Calculated properties

With r²SCAN, we obtain for FePd2Au2 (I4/mmm, no. 139) a bulk modulus of 165 GPa.
With r²SCAN, we obtain for La2YbS4 (I-42d) an electron density of states mass of 1.1 m_e, an effective density of conduction states at 300 K of 2.8e+19 per cm³, a distance to the next conduction band of 0.00 eV and a distance to the next valence band of 0.00 eV.
Calculations on Co3Ni (Pmm2, no. 25) with r²SCAN yield a colour CIELAB (L*) of 87, a colour CIELAB (a*) of -3, a colour CIELAB (b*) of 1 and a colour CIELAB (C*) of 3.
With r²SCAN, we obtain for BaCuAg (I-4m2) an energy of formation of -0.12 eV per atom.
Calculations on TiAuSi (Pnma, no. 62) with r²SCAN yield a field gradient Vzz (Ti) of -1.43 ×10²¹ V/m², a field gradient's asymmetry (Ti) of 0.31, a quadrupole coupling size (Ti) of 8.52 MHz, a highest NQR line (Ti) of 1.81 MHz, a field gradient Vzz (Si) of 2.03 ×10²¹ V/m² and a field gradient's asymmetry (Si) of 0.22.
Calculations on Ru-99 Moessbauer spectrometry of TiNiRuPt (Pmmm, no. 47) with r²SCAN yield an isomer shift against Ru metal (Ru) of -0.12 mm/s, a quadrupole coupling (Ru) of -0.42 mm/s, a field gradient Vzz (Ru) of -5.47 ×10²¹ V/m² and a field gradient's asymmetry (Ru) of 0.85.
With r²SCAN, we obtain for NiPt8 (I4/mmm, no. 139) a nearest neighbours (Ni–Pt) of 2.63 Å and a nearest neighbours (Pt–Pt) of 2.71 Å.
With r2SCAN+rVV10, we obtain for SrLaTe2 (P-3m1, no. 164) a shear modulus of 24.1 GPa, a Young's modulus of 61.8 GPa, a Poisson ratio of 0.28, a density of 5.68 g/cm³, a hydrostatic bulk modulus of 46.9 GPa and a universal anisotropy index of 2.7.
With r²SCAN, we obtain for Au7ZnAl2 (I4/mmm, no. 139) a mean interband ε2 from 800 to 2500 nm of 51.
Calculations on K2SnP2 (Ibam, no. 72) with r2SCAN+rVV10 yield a hole mass (along c) of 0.88 m_e, a hole mass (along b) of 2.3 m_e and a hole mass (along a) of 13 m_e.
Calculations on CH3Cl3Sn (Pnma) with r2SCAN+rVV10 yield a band centre from the valence band top (filled shells, H 1s) of -5.61 eV, an electrons per atom (filled shells, Cl 3p) of 5.4 and a band centre from the valence band top (filled shells, Cl 3p) of -1.23 eV.
Calculations on La3Rh7Ge2 (R-3m) with r²SCAN yield an electrons per atom (filled shells, La 5d) of 2.1, a band centre from the Fermi level (filled shells, La 5d) of -2.54 eV, an electrons per atom (filled shells, La 4f) of 0.2, a band centre from the Fermi level (filled shells, La 4f) of -1.84 eV, an electrons per atom (filled shells, Rh 4d) of 8.3 and a band centre from the Fermi level (filled shells, Rh 4d) of -2.47 eV.
With r²SCAN, we obtain for BaCaMg2Si2 (P-3m1, no. 164) a states at the Fermi level per eV per atom of its element (Ba 5d) of 0.22, a states at the Fermi level per eV per atom of its element (Ca 3d) of 0.068 and a states at the Fermi level per eV per atom of its element (Si 3p) of 0.10.
With r²SCAN, we obtain for Ca3Pt2Zn (Pnma) a states at the Fermi level per eV per atom of its element (Ca 3d) of 0.28, a states at the Fermi level per eV per atom of its element (Pt 5d) of 0.11 and a states at the Fermi level per eV per atom of its element (Zn 3d) of 0.008.
With r²SCAN, we obtain for Ba2PtAu3Sn4 (P-4m2) a plasma frequency of 4.65 eV, a rms Fermi velocity of 6.73 ×10⁵ m/s, a resistivity times mean free path of 16.2 ×10⁻¹⁶ Ω m², a lowest plasma frequency of 3.08 eV, a highest plasma frequency of 5.26 eV and a resistivity times mean free path along best axis of 12.6 ×10⁻¹⁶ Ω m².
In experiments on Cr2O3 (corundum, R-3c), the smallest direct gap is 3.2 eV (film, 300 K, UV-Vis-IR absorption). With HSE, we obtain for Rh2O3(II)-type Cr2O3 a calculated least direct gap of 4.53 eV.
With r²SCAN, we obtain for Sc4PdAl12 (Im-3m) an electrons per atom (filled shells, Sc 3d) of 2.1, a band centre from the Fermi level (filled shells, Sc 3d) of -2.06 eV, an electrons per atom (filled shells, Pd 4d) of 9.3, a band centre from the Fermi level (filled shells, Pd 4d) of -4.84 eV, an electrons per atom (filled shells, Al 3p) of 2.2 and a band centre from the Fermi level (filled shells, Al 3p) of -3.66 eV.
In experiments on Si (Fd-3m), the hole mass is 0.49 m_e (300 K). Calculations on Si (P2_1/m, no. 11) with r²SCAN yield an electron density of states mass of 0.80 m_e, an effective density of conduction states at 300 K of 1.8e+19 per cm³, a distance to the next conduction band of 0.98 eV, a hole mass of 0.39 m_e, a hole density of states mass of 0.72 m_e and an effective density of valence states at 300 K of 1.5e+19 per cm³.
With r²SCAN, we obtain for Cu2AgIn (Fm-3m, no. 225) an interband ε2 (0.5 eV) of 8.6, an interband ε2 (0.75 eV) of 2.3, an interband ε2 (1 eV) of 0.97, an interband ε2 (1.25 eV) of 0.53, an interband ε2 (1.5 eV) of 0.33 and an interband ε2 (2 eV) of 0.17.
Calculations on NaHoCl4 (P2/c, no. 13) with r2SCAN+rVV10 yield a mean Bader basin volume (Na) of 9.1 Å³, a mean Bader basin volume (Ho) of 14.8 Å³ and a mean Bader basin volume (Cl) of 33.3 Å³.
Calculations on Y3PdZn3 (Imm2, no. 44) with r²SCAN yield a field gradient Vzz (Pd) of 12.8 ×10²¹ V/m², a field gradient's asymmetry (Pd) of 0.09, a quadrupole coupling size (Pd) of 204 MHz and a highest NQR line (Pd) of 61.1 MHz.
With r²SCAN, we obtain for CaLa2YRh (P4/mmm, no. 123) a mean Bader basin volume (Ca) of 24.9 Å³, a mean Bader basin volume (La) of 37.4 Å³, a mean Bader basin volume (Y) of 38.2 Å³ and a mean Bader basin volume (Rh) of 39.9 Å³.
With HSE, we obtain for Li2In2TeSe3 (C2, no. 5) a calculated band gap of 2.40 eV.
With r²SCAN, we obtain for PrFeSb3 (Pbcm, no. 57) a nearest neighbours (Fe–Fe) of 2.56 Å, a nearest neighbours (Fe–Sb) of 2.61 Å, a nearest neighbours (Sb–Sb) of 3.01 Å and a nearest neighbours (Pr–Sb) of 3.24 Å.